Simulation summary

r2SCAN meta-GGA run on Cu2La2Rh in Cmcm finished: compression modulus = 75 GPa
r2SCAN meta-GGA run on (0 0 1)-oriented La5Tl3 surface in P4/ncc (remark: on (001), next to La) finished: r2SCAN final-state (FS) energy of CH4 split into neighbouring adsorbates = -0.97 eV
r2SCAN meta-GGA run on CaCdF6Rb2 in Pmc2_1 finished: self-trapped hole (STH) binding energy = 0.77 eV, hole polaron level above the VBM = 2.01 eV, energy barrier for small-polaron hopping of holes = 0.09 eV
r2SCAN meta-GGA run on ordered Cd0.5Zn0.5P2 in Pc finished: net magnetic moment μ = 0.00 Bohr magnetons per atom
r2SCAN meta-GGA run on O4Sc3 in Cmcm finished: volume = 11.1 Å³/atom
r2SCAN meta-GGA run on Fe13Cu2Si4 in Cmmm finished: max. atomic moment = 2.80 μ_B, μ_0M_s = 1.64 T, abs(P(E_F)) = 40 %, E(lowest non-FM order) − E(FM) = 26 meV per magnetic atom
r2SCAN+rVV10 run on Au3GeTe4 in I-42m finished: compression modulus = 62 GPa
HSE06 hybrid DFT run on ordered Hg0.5Cd0.5Te0.25S0.75 in Cmm2 finished: calculated minimum vertical gap between the valence and conduction bands = 0.84 eV, calculated band gap in the presence of spin-orbit coupling = 0.74 eV
r2SCAN meta-GGA run on Sr2Zr3O8 in C2/m finished: volumetric mass density = 4.79 g/cm3, ΔE vs. competing phases = 62 meV per atom, cohesive energy per atom = 6.90 eV atom⁻¹
r2SCAN+rVV10 run on AsCd3Cl3 in Pnma finished: volume = 26.7 Å³/atom; vs measured: volume = 26.93 Å³/atom (diffraction)
r2SCAN meta-GGA run on NaO8Sr6 in Cm finished: calculated minimum vertical gap between the valence and conduction bands = 0.61 eV
r2SCAN meta-GGA run on CoGeMo in F-43m finished: formation enthalpy = 0.01 eV atom⁻¹
r2SCAN meta-GGA run on C4NbTa2V in Pmmn finished: volume = 10.7 Å³/atom
r2SCAN meta-GGA run on CdNa2Se4Si in Pc finished: formation enthalpy = -0.93 eV atom⁻¹
r2SCAN meta-GGA run on ordered Hg0.25Cd0.75Ge0.5Si0.5P2 in P-4 finished: E_b (hydrogenic acceptor) = 23.9 meV, effective Bohr radius of a hydrogenic acceptor = 21.4 Å, static dielectric constant for point-charge screening = 13.7
optB86b-vdW run on ClGaO in Pca2_1 finished: volumetric mass density = 3.35 g/cm3, ΔE vs. competing phases = 1 meV per atom
HSE06 with spin-orbit coupling run on Bi4O8TeY2 in P4_2/mcm finished: minimum direct gap minus fundamental gap from HSE06 with spin-orbit coupling = 0.00 eV, HSE06 band gap reduction due to spin-orbit coupling = 0.39 eV
r2SCAN meta-GGA run on C7Pa2Sc6 in C2/m finished: volumetric mass density = 5.96 g/cm3, ΔE vs. competing phases = 22 meV per atom, cohesive energy per atom = 6.62 eV atom⁻¹, N(E_F) = 0.72 per eV per atom
HSE06 hybrid DFT run on O3SrTc in Pnma finished: formation enthalpy = -2.28 eV atom⁻¹
r2SCAN meta-GGA run on (1 1 0)-oriented Al3As4Mn surface in P-43m finished: γ_surf = 0.78 J m⁻²
r2SCAN meta-GGA run on (1 0 0)-oriented Mo2O7Zn surface in Pa-3 finished: γ_surf = 0.21 J m⁻²
r2SCAN meta-GGA run on Pt8Re in I4/mmm finished: net magnetic moment μ = 0.00 Bohr magnetons per atom
HSE06 hybrid DFT run on Li4S5Zn3 in R3m finished: calculated band gap = 3.44 eV
r2SCAN meta-GGA run on (10-10)-oriented C2NTaTi2 surface in P6_3/mmc finished: γ_surf = 2.92 J m⁻²
r2SCAN meta-GGA run on Ba3BiGe3KO14Zn2 in P2_1 finished: net magnetic moment μ = 0.00 Bohr magnetons per atom
r2SCAN+rVV10, against HSE06's band edges run on Be4Se5Zn in C2, Li_Be center finished: deepest defect level measured from the nearest band edge = 0.44 eV, dopant acceptor ionisation energy from the valence-band edge = 0.44 eV
r2SCAN+rVV10 run on Bi2Ca6S9 in P-31m finished: modulus of rigidity = 37 GPa, modulus of elasticity in tension = 92 GPa
r2SCAN+rVV10, for its lowest face run on BaLa2PdPt2 in Cmcm finished: specific surface energy = 0.37 J m⁻², work function Φ = 1.94 eV
r2SCAN+U+rVV10 run on KCu3O4 in Cmmm finished: formation enthalpy = -0.88 eV atom⁻¹
r2SCAN meta-GGA run on Ta2AuN in P-3m1, (0001) surface, slab: large finished: H adsorption energy (r2SCAN) = 0.03 eV
HSE06 hybrid DFT run on In2O7Zn4 in P6_3/mmc finished: calculated band gap = 2.27 eV
r2SCAN meta-GGA run on LiIr2Ge in Fm-3m finished: volumetric mass density = 15.10 g/cm3, ΔE vs. competing phases = -46 meV per atom, cohesive energy per atom = 5.34 eV atom⁻¹, N(E_F) = 0.21 per eV per atom